DFT results

cubic Hf₃NbO₈ (Pm3̄m, No. 221) by MACE-MPA-0 (machine-learned potential) => volume 10.8 Å³ per atom
tetragonal CsSn₄As₃ (P4/mmm, No. 123) by LDA => volume 30.3 Å³ per atom
tetragonal CuBiVO₄ (P4₃22, No. 95) by PBE+U => volume 15.3 Å³ per atom
MnSO4 (Cmcm) by MACE-MPA-0 (machine-learned potential) => volume 12.9 Å³ per atom; vs observed: volume = 12.09 Å³/atom (diffraction)
orthorhombic Mo₃VS₂Te₆ (Pmm2, No. 25), biaxially strained by -1.5% in the (010) plane by rev-vdW-DF2 => volume 23.3 Å³ per atom
orthorhombic Fe₅Ni₃ (C222, No. 21), biaxially strained by +1% in the (001) plane by SevenNet-0 (machine-learned potential) => volume 11.5 Å³ per atom
orthorhombic Sn₂TiSiO₈ (Cmm2, No. 35) by PBE => volume 11.0 Å³ per atom
SnSi5C6 (P3m1), -2.4% biaxial strain in the (0001) plane by GFN1-xTB (tight binding) => volume 11.1 Å³ per atom
trigonal InB₂N₂Sb (P3m1, No. 156), external pressure of 3 GPa by r²SCAN+rVV10 => volume 11.8 Å³ per atom
triclinic Pb₁₁Si (P1, No. 1) by PBE => volume 30.8 Å³ per atom
trigonal TiMoC (P3m1, No. 156), [0001] axis strained uniaxially by -0.5% by PBEsol => volume 12.3 Å³ per atom
B2 CoTi (Pm-3m) by PBE => volume 13.3 Å³ per atom
Nd2Mn4Ni13 (R3m) by PBE => volume 13.4 Å³ per atom
orthorhombic Ba₂SbNbO₆ (Amm2, No. 38) by r²SCAN => volume 15.1 Å³ per atom
tetragonal CoPtNi₂Al₄ (I4/mmm, No. 139), biaxially strained by -1.5% in the (001) plane by PBE => volume 12.7 Å³ per atom
SiGe (R-3m), +2% uniaxial strain along [11-20] by PET-OMat-S (machine-learned potential) => volume 22.2 Å³ per atom
rock-salt RbI (Fm3̄m, No. 225) by SevenNet-0 (machine-learned potential) => volume 52.4 Å³ per atom; vs observed: volume = 49.47 Å³/atom (diffraction)
cubic BaZrO₃ (Pm3̄m, No. 221), P = 8 GPa, initial space group P4mm by rigid-ion Morse (force field) => volume 14.2 Å³ per atom; vs observed: BaZrO3 (Pm-3m) at ambient pressure: volume = 14.73 Å³/atom (diffraction)
triclinic NaMnO₂ (P1̄, No. 2), [001] axis strained uniaxially by -0.5% by PBE => volume 11.2 Å³ per atom; vs observed: unstrained NaMnO2 (C2/m): volume = 10.70 Å³/atom (diffraction)
rock-salt LaAs (Fm-3m), at 4 GPa by PBEsol => volume 27.1 Å³ per atom; vs observed: LaAs (Fm-3m) at ambient pressure: volume = 28.72 Å³/atom (diffraction)
La2Sc2SnSi (I4mm) by PBEsol => volume 26.3 Å³ per atom
rhombohedral GaBi (R3̄m, No. 166) by LDA => volume 24.8 Å³ per atom
delafossite AgAlO₂ (R3̄m, No. 166) by PET-MAD-S 1.6 (machine-learned potential) => volume 11.0 Å³ per atom; vs observed: AgAlO2 (P63/mmc): volume = 11.09 Å³/atom (diffraction)
cubic SrCaSn₂O₆ (Fm3̄m, No. 225), external pressure of 5 GPa by PBEsol => volume 12.8 Å³ per atom
LiCo2C2O7 (Cc) by PBE+U => volume 12.9 Å³ per atom
Ni3Fe (R-3m), -0.5% biaxial strain in the (11-20) plane by PET-OMat-S (machine-learned potential) => volume 10.9 Å³ per atom; vs observed: unstrained Ni3Fe (Pm-3m): volume = 11.14 Å³/atom (diffraction)
Ag2Tl2AsCl (Pmn21), +1% uniaxial strain along [001] by PET-MAD-S 1.6 (machine-learned potential) => volume 28.0 Å³ per atom
orthorhombic Pb₂SSe (Imma, No. 74) by MACE-MPA-0 (machine-learned potential) => volume 28.8 Å³ per atom
tetragonal TaO₂Cl (P4/mmm, No. 123) by SevenNet-l3i5 (machine-learned potential) => volume 19.0 Å³ per atom
trigonal GeSiCSn (P3m1, No. 156), biaxially strained by -3% in the (0001) plane by MACE-MPA-0 (machine-learned potential) => volume 18.0 Å³ per atom
monoclinic Sc₅AlN₆ (C2/m, No. 12) by PBEsol => volume 10.8 Å³ per atom
trigonal SiSn (P3m1, No. 156) by PW91 => volume 28.1 Å³ per atom